Calculated properties

As measured, unstrained LaFeO3 (Pnma) has a volume of 12.14 Å³/atom (275 K, diffraction). Within MACE-MPA-0 (machine-learned potential), rhombohedral LaFeO3 (R-3c) (+2.4% biaxial strain in the (0001) plane) is found to have a volume of 12.9 Å³ per atom.

As measured, MgO (Fm-3m) has a volume of 9.33 Å³/atom (diffraction). MgO (Pm-3n) was studied in GGA-PBEsol, where its volume equals 14.5 Å³ per atom.

B1 ScS was studied in SOGGA (remark: without LO-TO splitting), where its top optical phonon equals 334 cm⁻¹.

Within mBEEF, BeHgZn2S4 (R3m) is found to have a mean electron mass of 0.23 electron masses.

Within rev-vdW-DF2, HfSeH2 (R3m) (-0.75% biaxial strain in the (0001) plane) (remark: without LO-TO splitting) is found to have a top optical phonon of 1450 cm⁻¹.

monoclinic HfTaSi2CGe3 (#8) was studied in GGA-PBEsol, where its energy of formation equals 0.08 eV per atom.

YLiSTe (R-3m) was studied in GGA-PBEsol, where its volume equals 24.2 Å³ per atom.

tetragonal ZrTiSi (#129) was studied in SCAN, where its density of states within about 0.2 eV of the Fermi level equals 0.829 states/eV per atom.

Within r²SCAN, Mg2CdZnTe4 (Cm) (+1.5% uniaxial strain along [010]) is found to have a lattice constant a of 16.71 Å, a lattice constant b of 4.588 Å, a lattice constant c of 7.778 Å, a density of 4.634 g/cm³, a mean distance to the nearest neighbour of 2.735 Å and a shortest distance from Te to its first shell of neighbours of 2.672 Å.

cubic SnTiF6 (#225) was studied in GGA-PBEsol (remark: without LO-TO splitting), where its top optical phonon equals 608 cm⁻¹.

tetragonal Nb5VSn2 (#115) was studied in r2SCAN+SOC, where its energy of formation equals -0.18 eV per atom.

Within GGA-PBEsol, cubic Hf3TaAs (#221) is found to have a volume of 22.6 Å³ per atom.

Within LDA, cubic Rb2KIrO6 (#225) is found to have a volume of 16.0 Å³ per atom.

orthorhombic K2ZnTe2 (#72) was studied in vdW-DF2, where its lowest optical phonon at the zone centre (negative if imaginary) equals 47.85 cm⁻¹.

orthorhombic InGaB2P4 (#38) was studied in GGA-PBEsol, where its volume equals 16.5 Å³ per atom.

WMoN (P4/nmm) (on the lattice of VMoN) was studied in PBEsol+DMFT, where its largest lasting moment of a d shell in the paramagnet equals 0.016 μB, its largest instantaneous moment of a d shell equals 1.699 μB and its mass enhancement of the quasiparticles equals 1.050.

monoclinic InGa3Te10 (#8) was studied in rVV10, where its energy of formation equals -0.20 eV per atom.

orthorhombic AgPS (#62) (under 3 GPa) was studied in r²SCAN, where its volume equals 19.9 Å³ per atom.

tetragonal Er2AsO2 (#139) was studied in SevenNet-l3i5 (machine-learned potential), where its elastic constant C44 equals 11.45 GPa, its Poisson's ratio (Hill average) equals 0.337, its longitudinal speed of sound in a polycrystal equals 3.657 km/s, its transverse speed of sound in a polycrystal equals 1.812 km/s and its elastic Debye temperature equals 232.2 K.

Mn2FeSn3 (Cmmm) was studied in LDA, where its density of states within about 0.2 eV of the Fermi level equals 0.548 states/eV per atom, its spin polarisation near the Fermi level equals -33.78 % and its largest spin moment on one atom equals 1.978 μB.

Within HSEsol+SOC, YNbO4 (P2/c) is found to have a hole mass (harmonic mean over directions) of 1.624 m_e, a shear modulus (Hill average) of 77.83 GPa, a Young's modulus (Hill average) of 202.8 GPa, a highest zone-centre vibration of the computed cell of 834.2 cm⁻¹, a Poisson's ratio (Hill average) of 0.303 and a longitudinal speed of sound in a polycrystal of 6.922 km/s.

As measured, ScNbO4 (monoclinic wolframite-type, P2/c) has a band gap of 4.8 eV (powder, UV-vis diffuse reflectance). Within DD-PBE0, monoclinic ScNbO4 (#12) is found to have a theoretical smallest direct gap of 5.717 eV.

Within GGA-PBEsol, trigonal Mg2CdZn3O6 (#156) is found to have a bulk modulus of 168 GPa.

Within HSE06, HfTiVInC (Pmmm) (remark: doubtful: the cell and its end members may not have kept one structure) is found to have an energy of mixing from HfTi2InC and HfV2InC in the P4/mmm structure of -43.76 meV/atom.